Computed values

3R-MoSSe in R3m, +0.75% biaxial strain in the (0001) plane by GW (G0W0@HSE06) (remark: doubtful: the step to a band edge, which was taken from another method's bands, may not hold here) -> computed band gap 1.33 eV; vs experiment: MoSSe (P3m1): optical gap = 1.78 eV (film, 1 layer, 0 K, photoluminescence of the neutral exciton)
Y₆C₂NO₃ in C2/m, No. 12, at 2 GPa by hybrid DFT (HSE06) -> computed band gap 0.00 eV
InAl₂P₂Sb in P3m1, No. 156, (0001) in-plane biaxial strain of +1.2% by hybrid DFT (HSE06) -> computed band gap 0.35 eV
intermetallic BaSr₂Cu in P4mm, No. 99 by MS2 -> computed band gap 0.00 eV
BiTeF in P6₃mc, No. 186 by PBE0-1/3+SOC -> computed band gap 2.20 eV
tantalum germanide Ta₅Ge in Cmmm, No. 65 by hybrid DFT (HSE06) -> computed band gap 0.00 eV
ZrPtSSe₃ in P3m1, No. 156 by HSE06+D3(BJ) -> computed band gap 0.16 eV
SnCd3S2Se2 in R3m by DFT (r2SCAN) -> computed band gap 0.00 eV